Computed values

crystal	symmetry	case	method	remark	result	experiment
BiBa4AsO8	Cmmm, orthorhombic	-1.5% uniaxial strain along [100]	HSE06	-	distance from Bi to its farthest first-shell neighbor 2.310 Å; mean ε_trans 0.479 %	-
HfTi2V6Mn3	Immm	-	PET-OMat-S (machine-learned potential)	without LO-TO splitting	ω_max(Γ) 307 cm^-1	-
TiCdO3	Cmc21, orthorhombic	on the lattice of ZnTiO3	PBEsol	-	wavenumber of the lowest-lying optical phonon at the Brillouin zone centre (negative if imaginary) 76.90 cm^-1; average ε_∞ 6.802; mean long-wavelength refractive index 2.608	-
IrPdO4	Cmmm	+2.25% biaxial strain in the (001) plane, other dimensions held	M06-SX	-	net spin moment 0.18 Bohr magnetons per atom	-
AgPdRb2F6	Fm-3m, cubic	-	HSE06	doubtful: a missing or small moment may come from starting with too little spin, or none	electronic DOS in a window of about ±0.2 eV centered on the Fermi energy 0.348 states/eV per atom	-
Al3AsSb2	P-3m1	-	HSE06	-	electronic DOS in a window of about ±0.2 eV centered on the Fermi energy 0.334 states/eV per atom	-
In4CsBr5	I4/m, tetragonal	on the lattice of CsIn4I5	WC	-	calculated E_gap 2.30 eV	-
Mg2Cd3S5	R-3m	-	PBEsol	without LO-TO splitting	ω_max(Γ) 354 cm^-1	-
GaAuTi	F-43m, cubic	-	LDA	-	ΔH_f -0.47 eV per atom	-
ordered Mg0.5Hg0.5S	Pmn21, orthorhombic	-	HISS	-	bulk modulus B 40 GPa	-
1T-NbTe2	P-3m1	-1.5% uniaxial strain along [1-100]	LDA	-	calculated E_gap 0.00 eV	unstrained NbTe2 (C2/m): band gap = 0 eV (a metal, no gap)
AgAuCaSiGe	C2221, orthorhombic	-	PBEsol	-	atomic volume 19.1 Å³ per atom	-
Sc3Ni2Zn	P4/mmm	-	rMS-RPBEl	-	ΔH_f -0.44 eV per atom	-
Zn2Li2PSb	R3m, rhombohedral	-	revPBE0	-	atomic volume 18.7 Å³ per atom	-
BaRa3O4	Cmmm, orthorhombic	-	HISS+SOC	-	calculated lowest direct bandgap 3.325 eV; hole conductivity effective mass (directional harmonic mean) 0.739 mₑ; polycrystalline shear modulus in the Voigt-Reuss-Hill approximation 35.39 GPa; aggregate Young's modulus Y (VRH) 91.72 GPa; Poisson's ratio (Hill) 0.296; longitudinal wave velocity of the polycrystalline aggregate 3.877 km s⁻¹	-
PbAt2	P63mc, hexagonal	-1.2% uniaxial strain along [11-20]	rVV10	doubtful: the cell may not be fully relaxed	wavenumber of the lowest-lying optical phonon at the Brillouin zone centre (negative if imaginary) 14.91 cm^-1	-
InGeSn4Te6	C2/m	-	r2SCAN	-	ΔH_f -0.23 eV per atom	-
SnIn2Pt2	P-3m1, trigonal	-	LDA (VWN)	-	electronic DOS in a window of about ±0.2 eV centered on the Fermi energy 0.347 states/eV per atom	-
Ga3InSbAs3	Pm, monoclinic	-	r2SCAN	-	atomic volume 25.6 Å³ per atom	-
CoAsO4	C2/m, monoclinic	at 4 GPa	GW (G0W0@r2SCAN)	-	calculated lowest direct bandgap 3.203 eV	-
stannite-type ZnCu2GeSe4	-	+1.8% shear strain between [001] and [100]	CHGNet 0.3.0+D3(BJ) (machine-learned potential)	without LO-TO splitting	ω_max(Γ) 199 cm^-1	-
CdCaSr	P4/nmm, tetragonal	-	PBEsol	-	atomic volume 35.9 Å³ per atom	-
ScTi2N3	Immm	-	PBEsol	-	wavenumber of the lowest-lying optical phonon at the Brillouin zone centre (negative if imaginary) 226.8 cm^-1; electron-phonon coupling parameter 0.491; electron mean free path (EMFP) at 300 K 5.828 nm	-
BaSbO3	R-3	-1.5% biaxial strain in the (11-20) plane	HSE06	-	atomic volume 14.9 Å³ per atom	-
GaRh4Mg2Si	P4/mmm, tetragonal	-	vdW-DF3-opt2	doubtful: it includes the strain energy of another functional's geometry	ΔH_f -0.74 eV per atom	-
Li6PO5I	F-43m, cubic	-	PBEsol	-	ΔH_f -2.15 eV per atom	-
ZnGeP2	P-4m2, tetragonal	-	r2SCAN	-	cell parameter a 3.806 Å; cell length c 5.483 Å; crystal density 4.180 g cm⁻³; mean nearest-neighbour (NN) spacing 2.341 Å	ZnGeP2 (chalcopyrite, I-42d): density = 4.17 g/cm³
IrLaP	I41md, tetragonal	-	HSE12s	-	electronic DOS in a window of about ±0.2 eV centered on the Fermi energy 0.452 states/eV per atom	-
MgGeN2	I-42d, tetragonal	-1.2% biaxial strain in the (110) plane	HSE06	-	calculated lowest direct bandgap 4.073 eV	MgGeN2 (Pna21): band gap = 4.28 eV (film, optical transmittance)
Cu2NiSiO4	P2/m	-1.6% uniaxial strain along [001]	MACE-MPA-0 (machine-learned potential)	-	atomic volume 10.5 Å³ per atom	-
Er3CdN	Pm-3m, cubic	-	PBEsol	-	crystal density 9.638 g cm⁻³; mean nearest-neighbour (NN) spacing 2.580 Å; cell parameter a 4.766 Å; Er-site bond length averaged over the 2 nearest neighbours 2.383 Å	-
Ag3Sb	Pmmn, orthorhombic	-	vdW-DF-cx	-	electronic DOS in a window of about ±0.2 eV centered on the Fermi energy 0.227 states/eV per atom	-